Lattice constant a, by material and method

LiBa4Ta3O12 (P63mc). Experiment gives 5.802 Å (8H perovskite). Calculations give 5.798 Å with r2SCAN, 5.791 Å with HSE06 and 5.839 Å with PBE.

gamma-H4NBr. Experiment gives 5.826 Å (diffraction) and 4.034 Å (tetragonal CsCl type, below -38 C). Calculations give 5.72 Å with HSE06+D3.

Ba3GdInS6 (R-3c). Experiment gives 12.072 Å (K4CdCl6 type). Calculations give 12.21 Å with PBE+U.

Tc2Al (I4/mmm). Experiment gives 2.977 Å (MoSi2 type) and 2.98 Å (MoSi2 type). Calculations give 2.952 Å with PBEsol.

Sr4Bi2O (I4/mmm). Experiment gives 4.995 Å (single crystal, 298 K, single-crystal X-ray diffraction). Calculations give 5.056 Å with PBE, 5.015 Å with HSE06 and 5.03 Å with r2SCAN.

BaBPF10 (P-62m). In the lab it is 10.225 Å (single crystal, 200 K, single-crystal X-ray diffraction). Calculations give 10.58 Å with PBE.

KAs4N3O6 (P6/mmm). In the lab it is 5.242 Å (single crystal, 45 K, synchrotron single-crystal X-ray diffraction). Calculations give 5.227 Å with r2SCAN+D3(BJ).

Li3Ga2 (R-3m). Experiment gives 4.367 Å (Al2Li3 type). Calculations give 4.393 Å with PBE and 4.306 Å with PBEsol.

Na (P63/mmc). In the lab it is 3.767 Å (α, hP2, below 36 K). Calculations give 3.71 Å with PBE and 3.685 Å with PBEsol.

gamma-SrRh2As2. Measurements give 4.112 Å (single crystal, single-crystal X-ray diffraction). Calculations give 4.041 Å with r2SCAN.

Cu2CoSnS4 (I-42m). In the lab it is 5.4 Å (stannite, powder XRD), 5.399 Å (tetragonal) and 5.402 Å (stannite, 300 K). Calculations give 5.499 Å with B3LYP, 5.418 Å with HSE06 and 5.416 Å with PBE.

Sn2Bi2Te5 (P-3m1). In the lab it is 4.415 Å (powder X-ray diffraction). Calculations give 4.427 Å with r2SCAN+rVV10.